r-boron nitride in #160, -1% (0001) biaxial strain / r2SCAN+rVV10 / V/N: 8.6 Å3/atom [lab value: unstrained BN (F-43m): volume 5.91 Å³/atom (diffraction)]
tetragonal AgBS2 in #122 / AFQMC / E_coh: 4.096 eV/atom
Heusler InMnPd2, -1.5% (001) biaxial strain / MACE-MPA-0 (machine-learned potential) / min. optical phonon freq. at Γ (imag. as negative): 108.2 1/cm
tetragonal CdHgS2 in #122 / DFT (r2SCAN) / V/N: 25.7 Å3/atom